According to DFT (PBEsol), the neutral V(Ga) defect in Cu2GaAlO4 (space group Pmma, no. 51) (32-atom cell) has a calculated widest gap near the Fermi level of 1.254 eV and a calculated gap between filled and empty levels of 0.000 eV. Experimentally, undoped CuAl0.5Ga0.5O2 (alloy, R-3m) has a band gap of 2.84 eV (optical absorption).
At the HSE06+D3(BJ) level, Sb substituting for Sn in SnZrBr6 (space group C2/m) (1 in 4) shows a calculated widest gap near the Fermi level of 1.601 eV, a calculated gap between filled and empty levels of 1.601 eV, a net spin moment of the cell of 1 μB and a largest spin moment on one atom of 0.482 μB.
At the DFT (PBEsol) level, the neutral V(Sc) defect (site 1 of 2) in Y4Sc3InN8 (space group P2/m, no. 10) (32-atom cell) (remark: doubtful: the moment doesn't fit the electron count, so bands are partly filled on this k-mesh) shows a calculated widest gap near the Fermi level of 0.655 eV and a calculated gap between filled and empty levels of 0.000 eV.
According to DD-r²SCANH, the Fe(V) defect in zircon-type ScVO4 (space group I41/amd, no. 141) (25% Fe) has a calculated widest gap near the Fermi level of 2.658 eV, a calculated gap between filled and empty levels of 2.658 eV, a net spin moment of the cell of 3 μB and a largest spin moment on one atom of 2.498 μB. As measured, undoped ScVO4 (I41/amd) has an optical gap of 3.49 eV (77 K, lowest band of the luminescence excitation spectrum).
According to HSE06 hybrid DFT, the neutral Ti(Ca) defect in Ca6TiO8 (space group Fm-3m, no. 225) (30-atom cell) (remark: doubtful: the cells may be in different spin or electronic states, so their differences needn't come from the stated change) has a calculated widest gap near the Fermi level of 1.613 eV.
According to HISS, the P(S) defect (next to 1 Hf) in Ba2HfOS3 (space group Immm, no. 71) (1 in 15) has a calculated widest gap near the Fermi level of 2.040 eV, a calculated gap between filled and empty levels of 2.040 eV, a net spin moment of the cell of 1 μB and a largest spin moment on one atom of 0.569 μB.
At the r²SCAN0 level, the neutral Cd(i) defect in CdZn7S7Se (space group Pm, no. 6) (32-atom cell) (remark: doubtful) shows a calculated widest gap near the Fermi level of 1.607 eV.
According to vdW-DF, the neutral F(i) defect in CdZrF6 (space group Fm-3m, no. 225) (32-atom cell) has a calculated widest gap near the Fermi level of 6.045 eV and a calculated gap between filled and empty levels of 0.000 eV.
According to DD-r²SCANH, MgMn2Cl6 (space group C2/m, no. 12) (remark: not the ground state) has a calculated widest gap near the Fermi level of 6.635 eV, a calculated gap between filled and empty levels of 6.635 eV and a largest spin moment on one atom of 4.654 μB.
According to HSE06 hybrid DFT, BeAgVO4 (space group I-4, no. 82) has a calculated widest gap near the Fermi level of 3.629 eV and a calculated gap between filled and empty levels of 3.629 eV.
At the HSE06 hybrid DFT level, the neutral Al(Ga) defect (site 2 of 3) in Ga3Al3P5Sb (space group P3m1, no. 156) (36-atom cell) shows a calculated widest gap near the Fermi level of 0.490 eV and a calculated gap between filled and empty levels of 0.490 eV.
At the HSE06 hybrid DFT level, a neutral Cd vacancy (next to 3 Se and 1 Te) in Cd3ZnSe2Te2 (space group R3m) (32-atom cell) shows a calculated widest gap near the Fermi level of 1.509 eV.
According to HSEsol, P substituting for O (4-fold site) in SrSnO3 (space group Imma) (2.78% P) has a calculated widest gap near the Fermi level of 1.557 eV, a calculated gap between filled and empty levels of 1.557 eV, a net spin moment of the cell of 1 μB and a largest spin moment on one atom of 0.485 μB. Experiment gives undoped SrSnO3 (Pnma) a band gap of 3.93 eV.
According to HSE06 hybrid DFT, the Cl(Se) defect (next to 2 Ac, 3 Rb and 1 Y) in Rb2AcYSe4 (space group P2/m, no. 10) (1 in 16) has a calculated widest gap near the Fermi level of 2.962 eV and a calculated gap between filled and empty levels of 0.000 eV.
At the HSE06 hybrid DFT level, a neutral Ga-on-Al antisite in Mg3GaAlN4 (space group Cc) (36-atom cell) shows a calculated widest gap near the Fermi level of 3.248 eV and a calculated gap between filled and empty levels of 3.248 eV.
At the DFT (PBEsol) level, Cd4Se3Te (space group Amm2, no. 38) shows a calculated widest gap near the Fermi level of 0.218 eV and a calculated gap between filled and empty levels of 0.218 eV.
At the HSE06 hybrid DFT level, Zn6S3Se2Te (space group Cm, no. 8) shows a calculated widest gap near the Fermi level of 1.990 eV and a calculated gap between filled and empty levels of 1.990 eV.
At the HSEsol level, RbC2N2I3 (space group Pmmn) shows a calculated widest gap near the Fermi level of 4.082 eV and a calculated gap between filled and empty levels of 4.082 eV.
According to r2SCAN meta-GGA, BaSi7P10 (space group P1) has a calculated widest gap near the Fermi level of 1.012 eV and a calculated gap between filled and empty levels of 1.012 eV.
According to DD-RSH-CAM, a neutral Y vacancy (site 3 of 4) in Y6ScGaN8 (space group P2/m) (32-atom cell) (remark: doubtful: the moment doesn't fit the electron count, so bands are partly filled on this k-mesh) has a calculated widest gap near the Fermi level of 0.743 eV, a calculated gap between filled and empty levels of 0.000 eV, a net spin moment of the cell of 1.75 μB and a largest spin moment on one atom of 0.428 μB.
At the HSE06 hybrid DFT level, Sr3Ca5LuAs6 (space group C2/m, no. 12) (close pair) shows a calculated widest gap near the Fermi level of 1.919 eV.
At the HSE06 hybrid DFT level, the neutral V(Ga) defect (next to 4 P) in Ga8P3As3Sb2 (space group Amm2, no. 38) (32-atom cell) shows a calculated widest gap near the Fermi level of 0.906 eV and a calculated gap between filled and empty levels of 0.000 eV.
At the r²SCAN+rVV10 level, the neutral V(N) defect (site 3 of 4) in ScAlN2 (space group P2/m, no. 10) (32-atom cell) shows a calculated widest gap near the Fermi level of 0.592 eV and a calculated gap between filled and empty levels of 0.000 eV.
At the HSE06 hybrid DFT level, the Bi(Te) defect (site 4 of 5) in Hg3Zn2Te5 (space group Cm, no. 8) (1 in 15) shows a calculated widest gap near the Fermi level of 0.413 eV and a calculated gap between filled and empty levels of 0.000 eV.